{"compound": "LuS (lutetium monosulfide)", "space_group": "P6₃/mmc", "method": "DFT-PBEsol", "energy of formation [eV/atom]": -1.86, "measured": "LuS (Fm-3m): formation enthalpy -416.6 kJ/mol (powder, 298 K, Knudsen effusion mass spectrometry with Gibbs-Duhem integration)"}
{"compound": "HfSnCl₈", "space_group": "P2", "method": "PBE+D3(BJ)", "energy of formation [eV/atom]": -1.48}
{"compound": "TaCo2Al", "space_group": "P4/mmm", "method": "DFT-PBEsol", "energy of formation [eV/atom]": -0.41}
{"compound": "Pb₃ZrTi₂O₉", "space_group": "Cm", "method": "DFT-PBEsol", "energy of formation [eV/atom]": -2.46}
{"compound": "GdPtZn", "space_group": "Pnma", "method": "PBE+U", "energy of formation [eV/atom]": -0.91}
{"compound": "Ge₂Ga₂S₅", "space_group": "P3̄m1", "method": "SevenNet-l3i5 (machine-learned potential)", "remark": "doubtful: it includes the strain energy of another functional's geometry", "energy of formation [eV/atom]": -0.35}
{"compound": "As₄PI", "space_group": "P4mm", "method": "MACE-MPA-0 (machine-learned potential)", "remark": "doubtful: it includes the strain energy of another functional's geometry", "energy of formation [eV/atom]": 0.30}
{"compound": "CdZn₂S₃", "space_group": "P3m1", "method": "MACE-MPA-0 (machine-learned potential)", "energy of formation [eV/atom]": -0.73}
{"compound": "beta′-AgZn", "method": "SevenNet-0 (machine-learned potential)", "energy of formation [eV/atom]": -0.05, "measured": "formation enthalpy -13 kJ/mol, or -0.068 eV/atom"}
{"compound": "CuVSeTe", "space_group": "Pmm2", "method": "DFT-PBE", "remark": "doubtful: it includes the strain energy of another functional's geometry", "energy of formation [eV/atom]": -0.15}
{"compound": "NiAs-type nickel(II) telluride", "space_group": "P6₃/mmc", "method": "LAK", "remark": "doubtful: it includes the strain energy of another functional's geometry", "energy of formation [eV/atom]": -0.02, "measured": "formation enthalpy -8.52 kcal/mol (NiAs type, 298 K)"}
{"compound": "AuCu5I6", "space_group": "P3m1", "method": "SevenNet-0 (machine-learned potential)", "energy of formation [eV/atom]": -0.23}